DFT results

Task: estimate the GGA-PBEsol result for Fe5Co4Pd (space group P4/mmm) (+1% biaxial strain in the (001) plane).
Answer: lattice strain Δd/d0 of the (001) planes -1.284 %

Q: What does WC give for Zr5C2As3 (space group R-3m, no. 166)?
A: The density of states within about 0.2 eV of the Fermi energy is 0.334 states/eV per atom.

Task: estimate the GGA-PBEsol result for Mo2NbN3 (space group P-6, no. 174) (+0.75% uniaxial strain along [0001]).
Answer: volume per atom 10.9 Å^3/atom

Q: What does PET-OMAD-S+D3(BJ) (machine-learned potential) give for B2NP (space group Cmm2) (at 1.5 GPa)?
A: The volume per atom is 11.6 Å^3/atom.

Q: What does MACE-MPA-0 (machine-learned potential) give for Ti2NbCN2 (space group P3m1, no. 156)?
A: The enthalpy of formation is -1.30 eV per atom.

Task: estimate the GGA-PBE result for Au2PdSn (space group P-6m2, no. 187).
Answer: density of states within about 0.2 eV of the Fermi energy 0.457 states/eV per atom

Q: What does PBE+D3(BJ) give for wurtzite CdSe (space group P63mc) (+1.6% biaxial strain in the (11-20) plane)?
A: The computed E_gap is 0.47 eV.
When unstrained CdSe (α, P63mc) is measured, the band gap is 1.74 eV (298 K).

Q: What does GGA-PBEsol give for Pb6Si5C (space group P3m1, no. 156) (on the lattice of Sn6Si5C)?
A: The computed E_gap is 0.00 eV.

Task: estimate the GGA-PBE result for RuNiCu2 (space group Cm) (+1% biaxial strain in the (100) plane).
Answer: a-axis lattice constant 9.396 Å, lattice parameter b 2.561 Å, c lattice constant 4.628 Å, D_calc 9.572 g/cm3, average nearest-neighbor distance 2.527 Å and shortest center-to-vertex distance in the Ni coordination polyhedron 2.534 Å

Task: estimate the LDA result for wurtzite InN (space group P63mc).
Answer: D_calc 7.080 g/cm3, average nearest-neighbor distance 2.139 Å, a-axis lattice constant 3.508 Å, c lattice constant 5.670 Å and ⟨d⟩ from the In site to its 4 NNs 2.141 Å
In experiments on InN (P63mc), the density is 6.81 g/cm³ (298 K) and a = 3.545, c = 5.703 Å (wurtzite, 298 K).

Q: What does HSE06@PBE give for K2PdCl4 (potassium tetrachloropalladate(II)) (space group P4/mmm, no. 123)?
A: The computed E_gap is 2.99 eV.
Measurements on it find an optical gap of 1.83 eV (single crystal, 8 K, optical absorption).

Q: What does PBE+D3 give for β-InSe (space group P63/mmc) (+1.6% biaxial strain in the (0001) plane, other dimensions held) (remark: without LO-TO splitting)?
A: The ω_max(Γ) is 219 1/cm.
When unstrained InSe (P63/mmc) is measured, the highest zone-centre phonon is 227 cm⁻¹ (micro-Raman at room temperature).

Q: What does GGA-PBEsol give for Cu4ScGa3O8 (space group P-3m1, no. 164)?
A: The enthalpy of formation is -1.64 eV per atom.

Task: estimate the GFN1-xTB (tight binding) result for AlB7N8 (space group Imm2, no. 44) (remark: doubtful: it relaxed to a cell whose proportions differ from the given one's by over 8%).
Answer: harmonic mean of the directional hole effective masses 1.522 m₀

Task: estimate the GGA-PBE result for HfSi3O8 (space group C2/m, no. 12).
Answer: volume per atom 9.1 Å^3/atom

Q: What does revPBE give for InGa7P8 (space group P3m1) (+3% biaxial strain in the (0001) plane)?
A: The computed min. direct gap is 0.727 eV.